formula	symmetry	case	functional	result	measured
cobalt monoaluminide(112̄0)	R3̄m	5.4 Å film	DFT (PBE)	work function φ 4.14 eV	-
InGa₃Te₂Se₂	P3m1	Hg-for-Ga substitution (site 2 of 3), 1 in 12	PBE+D3(BJ)	substitution energy 0.77 eV	-
InAlPAs(112̄0)	R3m	4.1 Å film	HSE06@PBE	EA 3.42 eV	-
disilver oxide	-	(111)-oriented slab, about 8 Å thick	HSE06@PBE	theoretical min. direct gap 1.553 eV	-
FeCoNi	Imm2	-	PET-OMat-S (machine-learned potential)	cell volume per atom 11.1 Å³ per atom	-
Ga₃PAsSb	Cm	-	DFT (PBE)	E_form -0.28 eV per atom	-
Pb2SeTe	R-3m	(11-20) surface, 8.9 Å film	DFT (PBE)	ionisation energy 4.71 eV	-
In₂GaAlP₄(010)	Cm	8.0 Å film	HSE06@PBE	theoretical band gap E_g 2.40 eV	bulk Al0.25Ga0.25In0.5P (alloy, F-43m): band gap 2.25 eV (disordered alloy, at direct-indirect crossover composition)
W2MoSi6	Fmmm	(100) surface, 6.8 Å film	DFT (PBE)	surface energy 2.23 J m⁻²	-
TaNbSi₂C₄	P3m1	neutral C vacancy (next to 3 Si and 1 Ta), 32-atom cell	DFT (PBE)	electronic density of states near the Fermi level (within about 0.4 eV) 0.432 states/eV per atom	-
GeSi5	I-4m2	neutral Cu interstitial, 30-atom cell, Ge-rich	DFT (PBEsol)	energy of formation 1.34 eV	-
BiRuO3	R3c	-	PET-OMat-S (machine-learned potential)	cell volume per atom 12.4 Å³ per atom	-
cobalt metal	-	(110)-oriented slab, about 9 Å thick	DFT (PBEsol)	theoretical band gap E_g 0.00 eV	-
Al₃Ir	P6₃/mmc	Cu-for-Al substitution, 1 in 36	DFT (r2SCAN)	substitution energy -0.30 eV	-
HfTiSi4	P2/c	(001) surface, 6.0 Å film	DFT (PBEsol)	surface energy 2.03 J m⁻²	-
wurtzite cadmium monosulfide(101̄0)	P6₃mc	10.7 Å film	revPBE+D3(BJ)	EA 4.14 eV	CdS (P63mc): electron affinity 4.5 eV (n-type)
Ca2TiRuO6	P4/mmm	-	DFT-LDA	cell volume per atom 11.0 Å³ per atom	-
NbWTe4	P-6m2	neutral Nb-on-Te antisite (next to 3 W), 24-atom cell	rev-vdW-DF2	electronic density of states near the Fermi level (within about 0.4 eV) 0.529 states/eV per atom	-
Mg₂Co	P6₂22	-	RPBE	net spin moment 0.34 Bohr magnetons per atom	-
Co₃Ir	P6₃/mmc	-	DFT (PBEsol)	net spin moment 1.22 Bohr magnetons per atom	-
ordered Sc₀.₈Al₀.₂N(110)	I4/mmm	4.4 Å film	DFT (r2SCAN)	ionisation energy 3.54 eV	-
chalcopyrite silver gallium disulfide	-	-	DFT (PBEsol)	cell volume per atom 21.2 Å³ per atom	volume 21.30 Å³/atom (diffraction)
ordered Hf₀.₂₅Ti₀.₇₅N(010)	C2/m	7.6 Å film	DFT (r2SCAN)	electronic density of states near the Fermi level (within about 0.2 eV) 0.509 states/eV per atom	-
aluminium nitride	-	isolated sheet	PBE+D3(BJ)	ionisation energy 5.23 eV	-